Calculated properties

1. ordered CdSe₀.₅Te₀.₅ (P3m1), -1% uniaxial strain along [1-100]: TPSS computed smallest direct gap 0.440 eV
2. ordered BiSbS₀.₅Te₂.₅ (Pm), +3% uniaxial strain along [100]: PBE+D3(BJ) (remark: doubtful: the gap is so narrow that the bands may be crossed or inverted) computed smallest direct gap 0.337 eV
3. HfSnO₄ (Cmmm): AM05 computed smallest direct gap 2.241 eV
4. Ga2AlSb3 (P3m1): r2SCAN+D3(BJ) computed smallest direct gap 0.865 eV
5. ordered W₀.₅Mo₀.₅S₀.₅Se₁.₅ (P3m1), +1.5% biaxial strain in the (0001) plane: vdW-DF-C09 computed smallest direct gap 1.170 eV
6. wurtzite GaAs (P63mc), +4.5% shear strain between [11-20] and [1-100]: HSE06@PBE computed smallest direct gap 1.041 eV; vs experiment: unstrained GaAs (F-43m): band gap = 1.42 eV (300 K, bulk)
7. ScTaO4 (Pnc2), +0.8% uniaxial strain along [001]: DFT-PBE computed smallest direct gap 3.524 eV
8. Li₂BiNbO₆ (R-3), +1% biaxial strain in the (0001) plane: HSE06@PBE computed smallest direct gap 2.895 eV
9. ordered Sn₀.₅Ge₀.₅O₂ (Pmn2₁), +1% biaxial strain in the (010) plane: DFT-PBE computed smallest direct gap 0.554 eV
10. KYSi2O6 (P4/mmm), at 4 GPa: HSE06@PBE computed smallest direct gap 6.540 eV
11. 2H-Si₀.₅Ge₀.₅: DFT (LDA) computed smallest direct gap 0.593 eV
12. matlockite-type BaFCl (P4/nmm), on the lattice of BaFBr: HSE06@PBE computed smallest direct gap 6.909 eV
13. Ge₂SiN₄ (Imma): DFT-HSE06 computed smallest direct gap 3.677 eV
14. H4NF (P63mc), +1% biaxial strain in the (0001) plane, other dimensions held: DFT-PBEsol computed smallest direct gap 6.802 eV
15. w-BN (P6₃mc), -1.6% uniaxial strain along [11-20]: GW (G0W0@PBE) computed smallest direct gap 10.25 eV; vs experiment: BN (hexagonal (layered), P63/mmc): smallest direct gap = 6.42 eV (film, 300 K, photocurrent excitation spectroscopy)
16. ScAlBN₃ (P3m1), on the lattice of GaAlBN3: DFT-PBE computed smallest direct gap 2.229 eV
17. tetragonal rutile SnO₂, +3.6% biaxial strain in the (001) plane: HSE06@PBE computed smallest direct gap 2.386 eV; vs experiment: unstrained SnO2 (P42/mnm): band gap = 3.6 eV (300 K, optical)
18. ordered In₀.₅Ga₀.₅Se, sheet: HSE03 computed smallest direct gap 2.595 eV
19. ZrSe2 (P42/nmc): vdW-DF-cx computed smallest direct gap 0.559 eV; vs experiment: ZrSe2 (P-3m1): smallest direct gap = 1.61 eV
20. MgLa2O4 (I4/mmm), +0.8% biaxial strain in the (001) plane: HSE06@PBE computed smallest direct gap 4.434 eV
21. CuAlC₂O₆ (R-3), +1.5% biaxial strain in the (0001) plane: DFT-PBEsol computed smallest direct gap 1.443 eV
22. ordered ZnSe₀.₅Te₀.₅ (P3m1): HSE06@PBE computed smallest direct gap 1.230 eV; vs experiment: ZnSe0.5Te0.5 (alloy, F-43m): band gap = 2.3 eV
23. InP (R-3m): DFT-r2SCAN computed smallest direct gap 0.831 eV; vs experiment: InP (F-43m): band gap = 1.29 eV (298 K)
24. ordered Ba₀.₅Ca₀.₅Hf₀.₅Ti₀.₅O₃ (F-43m), on the lattice of BaSrHfTiO6: DFT-r2SCAN computed smallest direct gap 2.930 eV